Calculated properties

Within AM05+SOC, IrNi5 [P-62m] ((0001) plane strained biaxially by +1.5%) is found to have a DOS near EF (about ±0.2 eV) of 1.636 states/eV per atom, a largest atomic spin magnetic moment of 0.690 μ_B and a highest atom-resolved orbital moment mL in absolute value of 0.051 μ_B.
Within DFT (PBEsol), YRu2AsP [I4mm] is found to have a DOS near EF (about ±0.2 eV) of 0.387 states/eV per atom, a Voigt–Reuss–Hill shear modulus of 87.31 GPa, a Hill Young's modulus EH of 222.7 GPa, a single-crystal elastic constant C11 of 308.0 GPa, a single-crystal elastic constant C12 of 123.4 GPa and a single-crystal elastic constant C13 of 98.83 GPa.
Hg5Cu3 [P4/mmm] was studied in DFT (LDA) (remark: doubtful: it relaxed to a cell whose proportions differ from the given one's by over 8%), where its DOS near EF (about ±0.2 eV) equals 0.274 states/eV per atom.
AgLaPt2Al2 [P-3m1] was studied in DFT (r2SCAN), where its DOS near EF (about ±0.2 eV) equals 0.502 states/eV per atom.
Within SOGGA, TiNi5 [F-43m] is found to have a DOS near EF (about ±0.2 eV) of 1.160 states/eV per atom.
Within TM, TiCo2Al [Fm-3m] (at the lattice parameters of TiPt2Al) is found to have a DOS near EF (about ±0.2 eV) of 0.428 states/eV per atom, a Fermi velocity averaged over the Fermi surface of 3.637 10⁵ m/s, a spin polarization P close to the Fermi level of 68.50 % and a largest atomic spin magnetic moment of 0.888 μ_B.
Within DFT (PBEsol), cubic perovskite BaRuO3 is found to have a DOS near EF (about ±0.2 eV) of 0.610 states/eV per atom, a spin polarization P close to the Fermi level of 4.66 % and a largest atomic spin magnetic moment of 0.986 μ_B.
ordered Sn2NTe0.5Se0.5 [P-6m2] was studied in DFT (r2SCAN) (remark: doubtful), where its DOS near EF (about ±0.2 eV) equals 0.374 states/eV per atom.
Within DFT (LDA), dhcp Al [P6_3/mmc] ((0001) plane strained biaxially by +1.5%) is found to have a DOS near EF (about ±0.2 eV) of 0.392 states/eV per atom, a Fermi velocity averaged over the Fermi surface of 12.96 10⁵ m/s, a strain energy of 3.650 meV/atom and a ⟨σ∥⟩ (tension positive) of 2.072 GPa.
Within DFT (r2SCAN), Sc2InO [R-3m] (4.5 GPa) is found to have a DOS near EF (about ±0.2 eV) of 0.285 states/eV per atom and a Fermi velocity averaged over the Fermi surface of 5.150 10⁵ m/s.
Sc6RuS2 [P-62m] was studied in DFT (r2SCAN), where its DOS near EF (about ±0.2 eV) equals 0.868 states/eV per atom.
Ti2VSi3 [Amm2] ((010) plane strained biaxially by -1%) was studied in DFT (PBEsol), where its DOS near EF (about ±0.2 eV) equals 0.667 states/eV per atom, its strain energy equals 1.947 meV/atom and its ⟨σ∥⟩ (tension positive) equals -2.274 GPa.
A sheet of GeSeTe (-1% biaxial strain in its plane) was studied in WC, where its DOS near EF (about ±0.2 eV) equals 0.541 states/eV per atom.
NbNi4 [R-3m] was studied in r²SCAN+rVV10, where its DOS near EF (about ±0.2 eV) equals 1.162 states/eV per atom, its spin polarization P close to the Fermi level equals -58.86 % and its largest atomic spin magnetic moment equals 0.829 μ_B.
Within PBEsol+SOC, CuFeBi [P4/nmm] (+1.6% strain applied along the [001] axis) is found to have a DOS near EF (about ±0.2 eV) of 0.449 states/eV per atom, a largest atomic spin magnetic moment of 2.498 μ_B and a highest atom-resolved orbital moment mL in absolute value of 0.116 μ_B.
Within DFT (PBEsol), Ti4ZnSiC2 [P-6m2] is found to have a DOS near EF (about ±0.2 eV) of 0.526 states/eV per atom.
Within DFT (LDA), Cu4Ni [I4/mmm] is found to have a DOS near EF (about ±0.2 eV) of 0.502 states/eV per atom.
Within DFT (PBEsol), ZrAl3-type MnPd3 ((100) plane strained biaxially by -2%) is found to have a DOS near EF (about ±0.2 eV) of 0.916 states/eV per atom, a spin polarization P close to the Fermi level of 2.13 %, a largest atomic spin magnetic moment of 3.829 μ_B, a strain energy of 6.105 meV/atom and a ⟨σ∥⟩ (tension positive) of -3.720 GPa. Experimentally, MnPd3 (I4/mmm) has an ordered moment of 4 μB (for Mn, give or take 0.2, by neutron diffraction, on a polycrystal).
Within DFT (r2SCAN), Ti2ZnN [P6_3/mmc] ((0001) biaxial strain, ε∥ = +2%, ε⊥ = 0) is found to have a DOS near EF (about ±0.2 eV) of 0.446 states/eV per atom, a strain energy of 11.85 meV/atom and a ⟨σ∥⟩ (tension positive) of 7.328 GPa.
CuBeSe2 [I-42d] was studied in DFT (PBEsol), where its DOS near EF (about ±0.2 eV) equals 0.664 states/eV per atom.
Within DFT (PBEsol), SrAgO2 [Cmmm] is found to have a DOS near EF (about ±0.2 eV) of 0.177 states/eV per atom.
Within MS-B86bl, Zr5WZn2 [I4/mmm] is found to have a DOS near EF (about ±0.2 eV) of 1.080 states/eV per atom.
Within DFT (PBEsol), CaAuAs [P-62m] (remark: doubtful) is found to have a DOS near EF (about ±0.2 eV) of 0.093 states/eV per atom.
Within optB88-vdW, LaAuCu2 [R3m] is found to have a DOS near EF (about ±0.2 eV) of 0.625 states/eV per atom and a Fermi velocity averaged over the Fermi surface of 4.352 10⁵ m/s.
Within r²SCAN+SOC, La2O2Cl5 [Cmmm] is found to have a DOS near EF (about ±0.2 eV) of 0.239 states/eV per atom.
Within hybrid DFT (HSE06), Zr2AgGa3 [R-3m] is found to have a DOS near EF (about ±0.2 eV) of 0.343 states/eV per atom.
Within LDA (VWN), YPd5Al4 [P4/mmm] (remark: doubtful) is found to have a DOS near EF (about ±0.2 eV) of 0.400 states/eV per atom.
Within LAK, YPd6Sb [P4/mmm] (+2.4% strain applied along the [001] axis) is found to have a DOS near EF (about ±0.2 eV) of 0.460 states/eV per atom.
HfPt2Se3Te3 [P3m1] was studied in r²SCAN+rVV10, where its DOS near EF (about ±0.2 eV) equals 0.228 states/eV per atom.
SrPd2In [Pmma] ((001) plane strained biaxially by -2%) was studied in rMS-RPBEl, where its DOS near EF (about ±0.2 eV) equals 0.420 states/eV per atom.
Within hybrid DFT (HSE06), SmMn2Ga2 [I4/mmm] (remark: not the ground state) is found to have a DOS near EF (about ±0.2 eV) of 0.473 states/eV per atom, a spin polarization P close to the Fermi level of -0.32 % and a largest atomic spin magnetic moment of 4.998 μ_B.
Mn3NiSi4 [R3] was studied in PBEsol+SOC, where its DOS near EF (about ±0.2 eV) equals 0.734 states/eV per atom, its largest atomic spin magnetic moment equals 0.387 μ_B and its highest atom-resolved orbital moment mL in absolute value equals 0.001 μ_B.